Simulation summary

Crystal; Symmetry; System; Functional; Remark; Calculated band gap [eV]; experiment
In2Al3P2As3; Cm; -; HSE06@PBE; -; 1.8; -
Al5PAs3Sb(11-20) surface; R3m; 6.1 Å film; HSE; -; 0.8; -
AlCu(10-10) surface; R-3m; 4.8 Å film; GGA-PBEsol; -; 0.0; bulk AlCu (C2/m): band gap 0 eV (metallic, no gap)
Al5InAs5P; Cm; -; GGA-PBEsol; -; 1.4; -
tungsten dinitride; P-6m2; -; HSEsol; -; 1.6; -
zirconium oxide; P4_2/nmc; -; GGA-PBE; -; 4.1; band gap 5.8 eV (tetragonal)
potassium bismuth sulfide(110) surface; P4/mmm; 11.8 Å film; GGA-PBE; -; 0.1; KBiS2 (R-3m): optical gap 1.55 eV (at room temperature, by diffuse reflectance, on a powder)
Mg3STe2(11-20) surface; P-3m1; 4.0 Å film; HSE; -; 2.4; -
InGaB6N4P4; Cm; -; GGA-PBEsol; -; 0.0; -
K5AuP2; P6_3/mmc; -; HSE06+D3(BJ); -; 1.2; -
niobium phosphide(110) surface; I4_1md; 14.2 Å film; GGA-PBE; doubtful: the gap is so narrow that the bands may be crossed or inverted; 0.0; bulk NbP (I41md): band gap 0 eV (a metal, no gap)
Zn4TeSe3; P-43m; -; GGA-PBEsol; -; 1.0; -
BaSiGe; I41md; -; r²SCAN; -; 0.0; -
silicon disulfide(001) surface; Pa-3; 11.4 Å film; HSE; doubtful: the cells may differ in a second way, such as a distortion that only some of them made, so their differences needn't come from the stated change; 2.9; -
Cd3SSeTe(11-20) surface; P3m1; 6.5 Å film; HSE; -; 2.4; -
AlGa3P3As; Cm; -; GGA-PBEsol; -; 1.4; -
ZnAg3; P63/mmc; (0001) surface, 6.9 Å film; r²SCAN; -; 0.0; -
WMo2; Cmcm; -; r²SCAN; -; 0.0; -
tetragonal thallium indium diselenide; -; -; GGA-PBEsol; -; 0.6; band gap 1.2 eV (indirect)
MoW2C3; R32; -; GGA-PBEsol; -; 0.0; -
potassium aluminum molybdate(10-10) surface; P-3m1; 9.7 Å film; GGA-PBE; doubtful: the cell isn't fully relaxed; 0.6; -
MnGa; P2_13; -; GGA-PBEsol; -; 0.0; -
BSb; F-43m; -; HSE; -; 1.3; -
CdI2-type germanium diiodide; -; two-dimensional structure, 3 layers; HSE06@PBE; -; 2.7; bulk GeI2 (P-3m1): band gap 2.59 eV (optical measurement)
NaKH2; P4/mmm; -; HSE; -; 3.5; -
chalcopyrite copper gallium selenide(110) surface; I-42d; 6.0 Å film; HSE; -; 1.6; bulk CuGaSe2 (I-42d): band gap 1.6 eV
yttrium orthoaluminate; R-3c; -; GW (G0W0 from PBE); -; 7.1; -
cuprous iodide; P3m1; two-dimensional structure, 1 layer; LDA; -; 2.1; bulk CuI (zincblende, F-43m): band gap 3.1 eV
FeCo4(001) surface; Immm; 6.3 Å film; GGA-PBE; -; 0.0; -
NbW2Mo3; Amm2; -; GGA-PBEsol; -; 0.0; -
CoNiGeSi; -; film with its surfaces parallel to the (001) planes, about 9 Å thick (on the ordered crystal's own axes), with Pt for the outermost Co; GGA-PBE; -; 0.0; -
In3TeSeS; Cm; sheet, 2 layers; PBE+D3(BJ); -; 0.9; -